Computed values

formula & symmetry & system & functional & result & expt. \\
\hline
Ba3Ge2C6H3 & P-6m2 & - & r²SCAN & ΔHf -0.4 eV/atom & - \\
Cs₃Mn₂GeCl₉ & P6₃/mmc & - & HSE06 & calculated Eg 3.9 eV & - \\
BeSi₃P₂ & I-4m2 & - & HSE06 & calculated minimum direct energy gap 1.23 eV & - \\
Zr₂Pt & Fd-3m & - & r²SCAN & net magnetic moment μ 0.0 μB/atom & - \\
SiIBr & Pnma & - & r2SCAN+D4 & ΔHf -0.5 eV/atom & - \\
Rb₂NaYI₆ & Fm-3m & - & r2SCAN+rVV10 & density ρ 3.95 g/cc; signed distance to the hull of all other phases (positive above) 44 meV/atom; cohesive energy per atom 3.19 eV/atom & - \\
ZrCd₃ & Pm-3m & - & r²SCAN & atomic volume 21 Å^3/atom & ZrCd3 (P4/mmm): volume = 20.99 Å³/atom (diffraction) \\
Cs₃Ga₃As₄O₁₂ & P-43m & gap: G0W0 & the Bethe-Salpeter equation (on r2SCAN's bands) & Bethe-Salpeter binding energy Eb of the first singlet exciton 1.171 eV; energy separation from S1 to the first bright excitonic state 279 meV; splitting between the lowest singlet and the first non-dark singlet 279 meV; singlet–triplet energy gap ΔEST 703.3 meV & - \\
B2 AgZn & - & - & r²SCAN & ΔHf 0.0 eV/atom & formation enthalpy = -13 kJ/mol \\
BaHgO₂ & Pnnm & - & r2SCAN+rVV10 & atomic volume 21 Å^3/atom & BaHgO2 (P6322): volume = 20.59 Å³/atom (diffraction) \\
Na2ZnSnSe4 & I-4 & - & r2SCAN+rVV10 & calculated Eg 1.9 eV & - \\
iron diantimonide (FeSb₂) & Pnnm & - & r²SCAN & density ρ 7.87 g/cc; signed distance to the hull of all other phases (positive above) 74 meV/atom; cohesive energy per atom 3.18 eV/atom; DOS(EF) 0.39 per eV per atom & density = 8.27 g/cm³ (seinajokite, marcasite type) \\
La₂NiCuSn₂ & P-6m2 & - & r²SCAN & density ρ 7.08 g/cc; signed distance to the hull of all other phases (positive above) 27 meV/atom; cohesive energy per atom 4.45 eV/atom; DOS(EF) 0.67 per eV per atom & - \\
CuBeF₄ & Pnma & - & HSE06 & calculated Eg 4.5 eV & - \\
Ti3GeC2 & P63/mmc & - & PBEsol & logarithmically averaged phonon energy ħω_log 31.5 meV; λ⟨ω²⟩ 462 meV² & - \\
La₆TeO₁₂ & R-3 & - & r²SCAN & calculated Eg 3.6 eV & - \\
LuInSn2 & P4/mmm & - & r2SCAN+rVV10 & net magnetic moment μ 0.0 μB/atom & - \\
AlB2-type lutetium disilicide & - & - & r2SCAN+rVV10 & α_sol (flat surface) 30 %; −Re(ε)/Im(ε) at a wavelength of 633 nm 0.68; optical reflectivity at a wavelength of 633 nm 70 %; T_vis (daylight, 10 nm thick film) 17 %; ΔR between polarizations at 633 nm 22 points; Ep,mid/Ep,max of the three principal plasma energies 1 & - \\
NaPd₂Si₂ & I4/mmm & - & PBEsol & electrical resistivity due to phonon scattering at 300 K along the least resistive direction 15.74 uOhm cm; ratio of the largest to the smallest principal resistivity 1.02; phonon contribution to the electrical resistivity at 77 K (Ziman formula) 2.46 uOhm cm; phonon-limited temperature coefficient of resistivity α (300 K) 0.377 % per K; electron momentum relaxation time at 300 K (Drude model) 12.1 fs; unscreened plasma energy ħω_p calculated with the PBEsol functional 5.05 eV & - \\
NaCaInSb2 & Cmc21 & - & HSE06 & ΔHf -0.6 eV/atom & - \\
breithauptite (nickel antimonide) & P6₃/mmc & - & r2SCAN+rVV10 & net magnetic moment μ 0.0 μB/atom & - \\
Lu₆(BO₃)₄(CO₃)₂(C₂O₄) & C2/c & - & r²SCAN & ΔHf -2.8 eV/atom & - \\
CsGa₂OF₅ & I4₁md & temperature: 300 & self-consistent phonons (a learned potential corrected by r2SCAN, on DFT's structure as the potential relaxed it when warm) & minimum static SCPH frequency in the supercell at 300 K with a machine-learned potential corrected to r2SCAN 35 cm⁻¹; lowest static phonon frequency among unit-cell-doubling modes at 300 K from SCPH using an r²SCAN-corrected interatomic potential 35 cm⁻¹; static frequency of the lowest-lying zone-centre optic mode at 300 K by SCPH with an interatomic potential corrected to the r2SCAN level 52 cm⁻¹; static ω of the lowest optical phonon at Γ (if polar, T = 300 K, SCPH, r²SCAN-corrected ML potential) 52 cm⁻¹; SCPH anharmonicity parameter σ at T = 300 K with an interatomic potential corrected to the r2SCAN level 0.26; V(300 K) from SCPH with an ML potential corrected to r²SCAN 14.60 Å^3/atom & - \\
NaLiNiH₅ & Pmmm & - & r²SCAN & ΔHf -0.3 eV/atom & - \\
NaAu₃Te₂ & R-3m & - & r²SCAN & high-frequency dielectric constant 6.43; frequency of the lowest Γ-point optical mode 23 cm⁻¹; highest zone-centre phonon wavenumber with the longitudinal-optical (LO) correction 211 cm⁻¹ & - \\
InCrGeS4 & P2/m & - & r²SCAN & atomic volume 23 Å^3/atom & - \\
Zr₃AlH & Pm-3m & - & r²SCAN & atomic volume 17 Å^3/atom & - \\
RaTeI & P2₁/c & - & r2SCAN+rVV10 & calculated Kane energy parameter of the lowest vertical band-to-band transition 5.40 eV & - \\
LuMo₂Ga₄ & I4/mmm & - & PBEsol with the coupling to phonons & Sommerfeld coefficient 11.70 mJ/(mol K²) & - \\
silver tetrachloroaurate (AgAuCl₄) & C2/c & - & r²SCAN & effective hole mass mh* along the direction of largest mass 3.81 mₑ; VB1–VB2 splitting at the VBM 0.22 eV; minimum interband spacing to the next-higher band over near-edge electron states 0.25 eV; minimum energy spacing between the highest and second-highest valence bands near the band edge 0.12 eV; maximum electron or hole effective mass over all directions (r2SCAN) 4.25 mₑ; r2SCAN DOS effective mass of the heavier carrier (electron or hole) 1.82 mₑ & - \\
matlockite (PbClF) & P4/nmm & - & optB86b-vdW & ΔHf -2.0 eV/atom & formation enthalpy = -534.7 kJ/mol (298 K) \\
Zn₅Sb₂Br₄ & C2 & - & r2SCAN+rVV10 & atomic volume 32 Å^3/atom & - \\